DFT results

CsSe3 (P-1, #2), using the CsS3 cell parameters | EV93 | electron band mass 0.69 mₑ
GeBiTe3 (R-3, #148), using the SiBiTe3 cell parameters | HSE06+D3 | calculated band gap 1.00 eV
C6H12O6Re2S2 (P-1, #2) | DFT (LDA) | cell volume per atom 10.2 Å3/atom; vs lab value: volume 11.32 Å³/atom (173 K, diffraction)
CrRhTlO6 (P312, #149) | SOGGA | mean density of states in a window of roughly ±0.2 eV centred on EF 0.498 states/eV per atom | largest local spin magnetic moment μ_spin 1.009 μ_B
IrLi2Br2Cl4 (P-1, #2), ε_biax = +2% in the (001) plane | r2SCAN+D3(BJ) | mean density of states in a window of roughly ±0.2 eV centred on EF 0.767 states/eV per atom | E(ε) − E(0) 3.023 meV/atom | mean in-plane stress σ∥ (positive = tensile) 1.192 GPa
PdPt3Al8 (Pm-3m) | DFT (r2SCAN) | ρ_calc 7.343 g/cm^3 | avg. NN distance rNN 2.553 Å | length of lattice vector a 5.899 Å | average distance from the Al site to its 4 nearest neighbors 2.554 Å
BaPd2 (P6/mmm) | PET-OMAD-S (machine-learned potential) | Voigt–Reuss–Hill shear modulus 19.69 GPa | VRH Young's modulus 53.30 GPa | Poisson's ratio from the Hill-averaged bulk and shear moduli 0.353 | longitudinal wave velocity of the polycrystalline aggregate 3.366 km s⁻¹ | aggregate shear-wave velocity VS 1.603 km s⁻¹ | elastic Debye temperature θD 182.9 K
Ga3Zn4AgY2 (P-4m2, #115) | PET-OMat-S (machine-learned potential) | compression modulus 74 GPa
GaHf4GeSi2 (P-6m2, #187) | DFT (LDA) | mean density of states in a window of roughly ±0.2 eV centred on EF 0.385 states/eV per atom
V2Hf2SiGe (Fmm2, #42) | DFT (r2SCAN) | ρ_calc 9.610 g/cm^3 | avg. NN distance rNN 2.617 Å
wurtzite ZnS (P63mc), +3% biaxial strain in the (11-20) plane, other dimensions held | DFT-PBEsol | electron band mass 0.16 mₑ; vs lab value: unstrained ZnS (P63mc): electron mass 0.28 m_e (experimental value quoted from Madelung's 1992 compilation)
Ti2ZrSrO7 (C2, #5), using the CaZrTi2O7 cell parameters | optB88-vdW (remark: doubtful) | electron band mass 2.28 mₑ
InNi2Cr (Pm-3m, #221), using the CrNi2Al cell parameters | PBEsol+DMFT | maximum long-time d-shell magnetic moment in the paramagnetic phase 2.807 μ_B | largest unscreened (instantaneous) d-shell local moment 3.214 μ_B
CaMnAlIn2 (P4/mmm), on the lattice of BaMnAlIn2 | hybrid DFT (HSE06) | calculated band gap 0.00 eV
Sc2Si4O11 (P-1), -0.8% uniaxial strain along [100] | rev-vdW-DF2 | electron band mass 1.25 mₑ
Nb2TaSi6 (P1, #1) | DFT (r2SCAN) | heat of formation -0.51 eV atom⁻¹
CuNb13O33 (C2/m), +1.5% biaxial strain in the (100) plane | rSCAN | calculated band gap 1.08 eV
PuSi3 (P4/mmm, #123) | DFT (r2SCAN) | heat of formation -0.35 eV atom⁻¹
Cu3Pd5 (C2/m, #12) | r2SCAN+D3(BJ)-ATM | heat of formation 0.00 eV atom⁻¹
Al2PtZn2IrMn2 (P-4m2, #115) | DFT-PBEsol | cell volume per atom 13.7 Å3/atom
Hg3SeTe2 (I-4m2, #119), sheared by +1.2% between the [100] and [001] axes | Stillinger-Weber (force field) | E(ε) − E(0) 0.271 meV/atom | τ_shear 0.228 GPa
CaIrO3 (P6322), at 6 GPa | r2SCAN+SOC | mean density of states in a window of roughly ±0.2 eV centred on EF 0.339 states/eV per atom
NiCu5Al4 (P3m1) | DFT (r2SCAN) | cell volume per atom 13.0 Å3/atom
Ca2NiN2 (I4/mmm), +3.6% shear strain between [001] and [110] | mBJ | largest local spin magnetic moment μ_spin 1.214 μ_B